Simulation summary

- Mg2Zn2SSeTe2 (Pm): PBE0@PBE theoretical band gap 2.8 eV
- CdSnS₃ (R3m, #160), two-dimensional crystal, thickness of 2 layers: PBE+D3(BJ) mean nearest-neighbour distance 2.566 Å, vertical height h between the lowest and highest atoms 14.72 Å, average interlayer spacing 8.548 Å
- W₂MoPtTe₈ (Pm, #6): r²SCAN theoretical band gap 0.0 eV
- ScBSe3 (I-4m2), Co substituting for B, under -1.5% of biaxial strain in the (001) plane (on the ordered crystal's own axes), 1 in 5: PBE spin polarisation near the Fermi level 1.64 %, total magnetization of the cell 3.223 Bohr magnetons, maximum site-projected spin moment 2.079 Bohr magnetons
- ZnO (F4̄3m, #216), N on the O site (NO), 3.7% N-doped: HSE06 total magnetization of the cell 1 Bohr magnetons
- LiBiCl₄ (C2/m, #12), two-dimensional crystal, 1-layer slab: PBE+D3(BJ) cleavage energy 0.2 J m⁻²
- ZnSiN2 (R3m), (11-20) surface, 4.6 Å film: PBE0@PBE theoretical band gap 3.0 eV
- HfZrN (100) (Cmmm, #65), film 7.5 angstroms in thickness: PBEsol DOS near EF (about ±0.2 eV) 0.733 states/eV per atom
- Mg₂Sb₃ (112̄0) (P3̄m1, #164), film 4.8 angstroms in thickness: r²SCAN (remark: doubtful: it includes the strain energy of another functional's geometry) surface energy σ 0.4 J m⁻²
- SrPtAs (P6₃/mmc, #194): r²SCAN V/N 24 Å3/atom
- RhCo2Pt3 (P4/mmm), (101) surface, 5.3 Å film: PBE workfunction 5.3 eV
- NiAl, (110) surface slab, thickness ≈ 8 Å: vdW-DF theoretical band gap 0.0 eV
- TaSiC₂ (P4̄m2, #115): PBEsol V/N 12 Å3/atom
- gamma-CuBr (110) (F4̄3m, #216), film 8.1 angstroms in thickness: PBEsol+D3(BJ) (remark: doubtful: it includes the strain energy of another functional's geometry) surface energy σ 0.3 J m⁻²
- AlB2-type TiB2 (P6/mmm), neutral Ti vacancy, 24-atom cell, B-rich: PET-MAD-S 1.6 (machine-learned potential) defect formation enthalpy ΔHf 1.5 eV
- wurtzite CdS, neutral S vacancy (VS), 36-atom simulation cell, -1.6% equibiaxial strain parallel to (0001): PBE mean outward NN displacement Δr around the defect -0.231 Å, maximum change in position of a host atom 0.621 Å
- In₃GaSe₄ (Pm, #6): MACE-MPA-0+D3(BJ) (machine-learned potential) enthalpy of formation -0.5 eV atom⁻¹
- SnSSe (Pm, #6), two-dimensional crystal, 1-layer slab: PBE+D3 ionization potential (IP) 6.3 eV
- InGaSb₂ (112̄0) (P3m1, #156), film 4.5 angstroms in thickness: PBE ionization potential (IP) 4.9 eV
- ε-CoSi (001), film 6.6 angstroms in thickness: PBE workfunction 4.4 eV [expt.: CoSi (P213): work function = 4.87 eV (polycrystal)]
- In₂AlN₃ (Imm2, #44), neutral H at an interstitial site (Hᵢ), 30-atom host supercell: PBEsol maximum change in position of a host atom 0.174 Å
- Sn₂GeSiO₈ (Cmmm, #65): PBEsol theoretical largest Eg near the Fermi energy 1.431 eV, theoretical highest occupied to lowest unoccupied eigenvalue gap 1.431 eV
- ScZnAlO₄ (R3m, #160): PBEsol harmonic mean of the directional hole effective masses 1.056 mₑ, isotropic shear modulus μ (Hill approximation) 32.13 GPa, aggregate Young's modulus Y (VRH) 90.60 GPa, single-crystal elastic constant C11 234.0 GPa, single-crystal elastic constant C12 205.9 GPa
- Cu₂O (111) (Pn3̄m, #224), film 9.8 angstroms in thickness: PBE+U+D3(BJ) ionization potential (IP) 4.7 eV [expt.: ionisation energy = 5.62 eV (cuprite, simple cubic, (111) face, 300 K, photoemission with 6 eV laser light)]
- Zn₂CdHgSe₄ (P4̄2m, #111): PBEsol enthalpy of formation -0.5 eV atom⁻¹
- Hf₂ZrSnO₈ (I4̄2m, #121): PBE theoretical band gap 3.6 eV
- Ge₂TeSe (112̄0) (R3m, #160), film 4.0 angstroms in thickness: PBE ionization potential (IP) 4.7 eV
- CdCl2 (R-3m), sheet, 4 layers: HSE06@PBE theoretical smallest direct gap 4.897 eV [expt.: bulk CdCl2 (R-3m): band gap = 6.4 eV (single crystal, near-normal-incidence reflectance)]
- 2H-MoSe₂, neutral Mo vacancy (VMo), Mo-rich limit, 24-atom supercell: PBE+D3(BJ) defect formation enthalpy ΔHf 5.3 eV
- PbFCl-type BaFCl, neutral native Ba interstitial (Baᵢ), 24-atom host supercell: HSEsol theoretical largest Eg near the Fermi energy 5.416 eV, theoretical highest occupied to lowest unoccupied eigenvalue gap 0.359 eV
- CuInTe₂ (P4̄m2, #115): r2SCAN+D3(BJ) (remark: doubtful: it includes the strain energy of another functional's geometry) enthalpy of formation -0.2 eV atom⁻¹ [expt.: CuInTe2 (I-42d): formation enthalpy = -107.1 kJ/mol]
- In₂GaAsSb₂ (010) (Imm2, #44), film 11.4 angstroms in thickness: r²SCAN mean nearest-neighbour distance 2.778 Å, distance between the top and bottom atomic planes of the slab 9.166 Å, smallest interatomic separation 2.632 Å